Computed values

| formula | symmetry | system | functional | remark | result | measured |
|---|---|---|---|---|---|---|
| Cu2InAlO4 | C2/m | under biaxial strain of +1% in the (001) plane, other dimensions fixed | PBEsol | - | avg. NN distance rNN 1.898 Å; smallest first-neighbour distance of indium 2.159 Å; longest In bond length in the first coordination shell 2.188 Å | - |
| 14H-SiC | P3m1 | - | SCAN | doubtful: it includes the strain energy of another functional's geometry | enthalpy of formation -0.34 eV atom⁻¹ | SiC (phase not stated): formation enthalpy -65.3 kJ/mol (298 K) |
| Hg2STe | P3m1 | uniaxial strain ε = -2% along [0001] | Stillinger-Weber (force field) | - | mean atomic volume 28.8 Å³ per atom | - |
| IrCuAl6 | P-6m2 | at 7.5 GPa | revTPSS | - | D(E) averaged from about 0.2 eV below to about 0.2 eV above EF 0.313 states/eV per atom | - |
| NiWO4 | P2/c | -3.6% uniaxial strain along [001] | r2SCAN | - | mean atomic volume 10.5 Å³ per atom | unstrained NiWO4 (P2/c): volume 10.65 Å³/atom (diffraction) |
| tetragonal rutile vanadium dioxide | - | - | WC | - | D(E) averaged from about 0.2 eV below to about 0.2 eV above EF 0.504 states/eV per atom; spin polarisation of the electronic states near the Fermi level 83.69 %; largest atomic spin magnetic moment 0.894 μB | - |
| ScInN2 | R-3m | - | RPBE | - | conduction-band effective mass 0.74 m_0 | - |
| Au2CuSn3 | R-3c | at 1.5 GPa | WC | doubtful: the average over energy may be far from the value at the Fermi level itself, and can even change the other way | D(E) averaged from about 0.4 eV below to about 0.4 eV above EF 0.345 states/eV per atom | - |
| α-quartz silica | - | +2% isotropic strain within the (0001) plane | GW (G₀W₀@PBE) | - | calculated Eg^dir 9.114 eV | unstrained SiO2 (P42/mnm): optical gap 8.75 eV (single crystal, 290 K, optical absorption threshold) |
| WO3 (tungsten trioxide) | P-421m | +0.75% isotropic strain within the (001) plane | PBE | - | E_strain 0.754 meV atom⁻¹; mean biaxial stress (tension positive) 1.301 GPa | - |
| ZrTiO4 | Pc | - | LDA | - | mean atomic volume 10.6 Å³ per atom | - |
| Ga3NPAs | P3m1 | - | LDA | - | D(E) averaged from about 0.2 eV below to about 0.2 eV above EF 0.090 states/eV per atom | - |
| GeSi3O8 | P2/m | +2% isotropic strain within the (001) plane | PET-OMat-S (machine-learned potential) | - | mean atomic volume 8.6 Å³ per atom | - |
| TiO2 | P6422 | -3% biaxial strain in the (0001) plane | PBEsol | - | calculated band gap 3.45 eV | unstrained TiO2 (phase not stated): band gap 3.1 eV (approximate) |
| PbC2O4 (lead oxalate) | P-1 | -1% isotropic strain within the (001) plane | rev-vdW-DF2 | - | cell parameter a 5.477 Å; lattice parameter b 5.610 Å; unit-cell edge length c 6.913 Å; density ρ 5.365 g/cc; avg. NN distance rNN 1.439 Å; smallest first-neighbour distance of carbon 1.259 Å | - |
| gamma-silver iodide | - | - | PET-OMat-S (machine-learned potential) | - | mean atomic volume 36.4 Å³ per atom | volume 34.31 Å³/atom (diffraction) |
| Cd2TiSiO6 | Fm-3m | same cell size and shape as Ca2TiSiO6 | HSE06 | - | calculated band gap 2.06 eV | - |
| NaLiBi2F12 | R-3m | - | PBE | doubtful | enthalpy of formation -2.16 eV atom⁻¹ | - |
| WSSe | - | nanosheet, in-plane strain: +1.5%, biaxial | PBEsol | - | E_strain 6.601 meV atom⁻¹; average in-plane stress σ2D (+ tensile, − compressive) 2.384 N/m | - |
| Y2OTe2 | P-6m2 | - | r2SCAN | - | mean atomic volume 27.8 Å³ per atom | - |
| SiPb | I-4m2 | - | PBEsol | - | enthalpy of formation 0.50 eV atom⁻¹ | - |
| alpha-tin monoxide | - | - | LDA | without LO-TO splitting | ω_max(Γ) 472 1/cm | - |
| K4CrPtF12 | R-3m | - | PW91 | doubtful: it includes the strain energy of another functional's geometry | enthalpy of formation -2.48 eV atom⁻¹ | - |
| Y2HfTiO7 | C2/m | C2/m order with 100% unlike pairs | PBE | doubtful | conduction-band effective mass 3.19 m_0 | - |
| W6Ni6C | Fd-3m | - | PBE | - | enthalpy of formation -0.09 eV atom⁻¹ | - |
| NdCo12B6 | R-3m | - | PBE | - | cell parameter a 9.419 Å; unit-cell edge length c 7.431 Å | a = 9.493 Å (SrNi12B6 type, 298 K) |
| Hf3Si3N8 | C2 | - | HSE06@PBE | - | calculated band gap 3.06 eV | - |
| Cr2Te3 (chromium(III) telluride) | R-3 | +1% isotropic strain within the (11-20) plane | PBEsol | - | mean atomic volume 24.0 Å³ per atom | unstrained Cr2Te3 (P-31c): volume 24.27 Å³/atom (diffraction) |
| Zn5S3SeTe | C2221 | - | PET-OMAD-S (machine-learned potential) | - | mean atomic volume 21.4 Å³ per atom | - |
| K2NiF4 (potassium tetrafluoronickelate(II)) | I4/mmm | +2.25% shear, axes [100] and [001] | LDA+U | - | largest atomic spin magnetic moment 1.714 μB | unstrained K2NiF4 (K2NiF4 type, I4/mmm): ordered moment 2 μB (for Ni) |
| Ag2MgPb | P63/mmc | - | LAK | - | mean atomic volume 24.7 Å³ per atom | - |
| rocksalt lead sulfide | - | - | PBE | - | Voigt-Reuss-Hill Poisson ratio ν_VRH 0.251; polycrystalline longitudinal sound velocity 3.619 km s⁻¹; transverse wave speed cT in a polycrystalline solid 2.086 km s⁻¹; elastic-constant Debye temperature TD 228.7 K | Poisson's ratio 0.28 (galena, isotropic mean value for mineral), longitudinal speed of sound 3.77 km/s (galena), transverse speed of sound 1910 m/s, or 1.91 km/s (NaCl type), Debye temperature 227 K (cubic, single crystal) |